[DFT-PBEsol] GeH (P4_2/mmc): density of states within about 0.2 eV of the Fermi level = 0.285 states/eV per atom, mean Fermi velocity = 11.39 10⁵ m/s
[PW91] diamond cubic Sn, -1.6% uniaxial strain along [001]: density of states within about 0.2 eV of the Fermi level = 0.063 states/eV per atom
[rSCAN] ZrCl3 (P6_3/mcm) (remark: doubtful): density of states within about 0.2 eV of the Fermi level = 0.291 states/eV per atom
[DFT-PBEsol] AuTe2I (Pmma), -1.2% biaxial strain in the (001) plane (remark: doubtful): density of states within about 0.2 eV of the Fermi level = 0.115 states/eV per atom
[DFT (LDA)] GeSe2 (P-3m1), on the lattice of TiSe2: density of states within about 0.2 eV of the Fermi level = 0.348 states/eV per atom
[DFT-PBEsol] TiS2, freestanding sheet: density of states within about 0.2 eV of the Fermi level = 0.124 states/eV per atom
[PW91] LiHfZr2 (Pmm2), -1.5% uniaxial strain along [001]: density of states within about 0.2 eV of the Fermi level = 1.250 states/eV per atom, mean Fermi velocity = 2.400 10⁵ m/s
[DFT-PBE] WMoN2 (P3m1), -3% biaxial strain in the (0001) plane: density of states within about 0.2 eV of the Fermi level = 0.354 states/eV per atom, energy relative to the unstrained cell = 45.80 meV/atom, mean in-plane stress, positive in tension = -25.12 GPa
[DFT-PBE] In3GaP4 (I422): density of states within about 0.2 eV of the Fermi level = 0.533 states/eV per atom
[DFT-PBEsol] CoCu2Al2 (R3m): density of states within about 0.2 eV of the Fermi level = 0.705 states/eV per atom, spin polarisation near the Fermi level = -41.09 %, largest spin moment on one atom = 1.167 μB
[GFN1-xTB (tight binding)] NbS2 (P-3m1), +3% biaxial strain in the (0001) plane: density of states within about 0.2 eV of the Fermi level = 1.252 states/eV per atom, mean Fermi velocity = 1.719 10⁵ m/s, mean in-plane stress, positive in tension = 3.292 GPa
[SCAN] CdSnS2 (P4mm) (remark: doubtful): density of states within about 0.2 eV of the Fermi level = 0.067 states/eV per atom
[rSCAN] PtAu (R-3m): density of states within about 0.2 eV of the Fermi level = 0.530 states/eV per atom, mean Fermi velocity = 6.970 10⁵ m/s
[DFT (LDA)] PtFe (R-3m): density of states within about 0.2 eV of the Fermi level = 0.809 states/eV per atom, mean Fermi velocity = 4.281 10⁵ m/s, spin polarisation near the Fermi level = -39.23 %, largest spin moment on one atom = 2.790 μB; vs experiment: PtFe (P4/mmm): ordered moment = 2.8 μB (for Fe)
[vdW-DF2] HfMoCN (P3m1): density of states within about 0.2 eV of the Fermi level = 0.341 states/eV per atom, mean Fermi velocity = 3.962 10⁵ m/s
[PBE+D3(BJ)] SbNbAs2Br2 (P-6m2): density of states within about 0.2 eV of the Fermi level = 0.710 states/eV per atom
[PBE+rVV10L] CsCl-type LaHg: density of states within about 0.2 eV of the Fermi level = 1.416 states/eV per atom, mean Fermi velocity = 3.299 10⁵ m/s
[DFT-PBE] PtNi3Pb2Si2 (Pm), on the lattice of PtNi3Ge2Si2: density of states within about 0.2 eV of the Fermi level = 0.276 states/eV per atom
[DFT (LDA)] rock-salt VN: density of states within about 0.2 eV of the Fermi level = 0.799 states/eV per atom, mean Fermi velocity = 4.615 10⁵ m/s
[DFT-PBEsol] K2PdPbO4 (I-4m2), on the lattice of Ag2PdPbO4: density of states within about 0.2 eV of the Fermi level = 0.287 states/eV per atom
[DFT-PBEsol] Ta2W3 (C2/m): density of states within about 0.2 eV of the Fermi level = 0.507 states/eV per atom
[DFT-PBE] ZrTiWN3 (P3m1): density of states within about 0.2 eV of the Fermi level = 0.446 states/eV per atom
[DFT-PBE] WReO6 (Fm-3m): density of states within about 0.2 eV of the Fermi level = 0.166 states/eV per atom
[DFT-r2SCAN] Lu (P63/mmc), at 6 GPa: density of states within about 0.2 eV of the Fermi level = 1.464 states/eV per atom